SnZrO3 [Pm-3m], on the lattice of PbZrO3 | PET-OMAD-S (machine-learned potential) | Voigt–Reuss–Hill shear modulus 70.78 GPa | aggregate Young's modulus Y (VRH) 184.4 GPa | C11 303.7 GPa | C12 81.86 GPa | C44 51.97 GPa | VRH Poisson's ratio 0.303
Ta₂Ru₃Co₃ [No. 47] | PET-OMat-S (machine-learned potential) | Voigt–Reuss–Hill shear modulus 109.3 GPa | aggregate Young's modulus Y (VRH) 284.9 GPa | VRH Poisson's ratio 0.303 | longitudinal sound velocity vl (polycrystalline) 5.463 km s⁻¹ | transverse sound velocity vt of the polycrystalline aggregate 2.903 km s⁻¹ | θD^el 405.9 K
YAlO₃ [No. 74] | SevenNet-0 (machine-learned potential) | Voigt–Reuss–Hill shear modulus 86.58 GPa | aggregate Young's modulus Y (VRH) 224.2 GPa | VRH Poisson's ratio 0.295 | longitudinal sound velocity vl (polycrystalline) 7.553 km s⁻¹ | transverse sound velocity vt of the polycrystalline aggregate 4.075 km s⁻¹ | θD^el 619.6 K; vs measured: YAlO3 (perovskite structure, Pnma): longitudinal speed of sound = 8.12 km/s (polycrystal), transverse speed of sound = 4.57 km/s (polycrystal)
Sn2CGe [Pmn21] | PET-OMAD-S (machine-learned potential) | Voigt–Reuss–Hill shear modulus 39.32 GPa | aggregate Young's modulus Y (VRH) 101.1 GPa | VRH Poisson's ratio 0.285 | empirically predicted hardness HV 5.938 GPa | longitudinal sound velocity vl (polycrystalline) 4.560 km s⁻¹ | transverse sound velocity vt of the polycrystalline aggregate 2.500 km s⁻¹
Ba2CaFeO4 [Pmmm] | SevenNet-0 (machine-learned potential) | Voigt–Reuss–Hill shear modulus 37.31 GPa | aggregate Young's modulus Y (VRH) 95.04 GPa
BaSrZr2O6 [Fm-3m] | MACE-MPA-0 (machine-learned potential) | Voigt–Reuss–Hill shear modulus 86.70 GPa | aggregate Young's modulus Y (VRH) 218.8 GPa | C11 299.8 GPa | C12 79.80 GPa | C44 73.89 GPa | VRH Poisson's ratio 0.262
SrCuOS [Cmcm] | MACE-MPA-0 (machine-learned potential) | Voigt–Reuss–Hill shear modulus 28.03 GPa | aggregate Young's modulus Y (VRH) 71.67 GPa
Ga3AlP4 [P-4m2], on the lattice of Ga3AlAs4 | DFT-r2SCAN | Voigt–Reuss–Hill shear modulus 49.30 GPa | aggregate Young's modulus Y (VRH) 112.1 GPa | C11 123.1 GPa | C12 5.28 GPa | C13 26.27 GPa
anti-Ruddlesden-Popper Sr₄Sb₂O | MACE-MPA-0+D3(BJ) (machine-learned potential) | Voigt–Reuss–Hill shear modulus 28.93 GPa | aggregate Young's modulus Y (VRH) 71.30 GPa | C11 91.22 GPa | C12 21.69 GPa | C13 22.53 GPa | C33 83.90 GPa
fluorite-type PbF₂ | MACE-MPA-0 (machine-learned potential) | Voigt–Reuss–Hill shear modulus 24.51 GPa | aggregate Young's modulus Y (VRH) 65.08 GPa | C11 101.5 GPa | C12 43.81 GPa | C44 21.97 GPa | VRH Poisson's ratio 0.328; vs measured: shear modulus = 22.97 GPa (fluorite, 300 K, Hill average of single-crystal elastic constants, ultrasonic pulse), Young's modulus = 60.6 GPa (β), C11 = 96.08 GPa (single crystal, single-crystal elastic measurement), C12 = 47.2 GPa (cubic, single crystal, 300 K), C44 = 24.54 GPa (fluorite, single crystal), Poisson's ratio = 0.33 (β)
Mo₂Al [No. 225] | EAM (force field) | Voigt–Reuss–Hill shear modulus 30.98 GPa | aggregate Young's modulus Y (VRH) 86.91 GPa | C11 204.3 GPa | C12 121.3 GPa | C44 25.44 GPa | VRH Poisson's ratio 0.403
InAl2As3 [P3m1] | PET-OMAD-S (machine-learned potential) | Voigt–Reuss–Hill shear modulus 30.44 GPa | aggregate Young's modulus Y (VRH) 78.51 GPa | C11 108.5 GPa | C12 41.59 GPa | C13 34.56 GPa | C33 121.4 GPa